Calculated properties

* Ba3Ti2PbO9 (space group Amm2): DFT (PBEsol) calculated width of the largest electronic gap close to E<sub>F</sub> 0.826 eV, calculated energy separation between the highest filled and lowest empty states 0.826 eV
* kesterite Cu2ZnGeS4 (space group I-4), Pd substituting for Ge, 1 in 4: hybrid DFT (HSE06) calculated width of the largest electronic gap close to E<sub>F</sub> 1.083 eV, calculated energy separation between the highest filled and lowest empty states 0.000 eV [experiment: undoped Cu2ZnGeS4 (I-4): band gap = 2.11 eV (10 K, optical transmission)]
* Ag<sub>2</sub>ZnSiTe<sub>4</sub> (space group I-42m), neutral tellurium monovacancy, 32-atom cell: DD-r²SCANH calculated width of the largest electronic gap close to E<sub>F</sub> 0.872 eV, calculated energy separation between the highest filled and lowest empty states 0.872 eV
* zinc-blende CdS (space group F-43m), germanium dopant on a sulfur site, 1 in 16: hybrid DFT (HSE06) (remark: doubtful: the run may have ended in a false, metastable or unconverged electronic or spin state) calculated width of the largest electronic gap close to E<sub>F</sub> 0.553 eV, calculated energy separation between the highest filled and lowest empty states 0.132 eV [experiment: undoped CdS (sphalerite, F-43m): band gap = 2.42 eV (298 K)]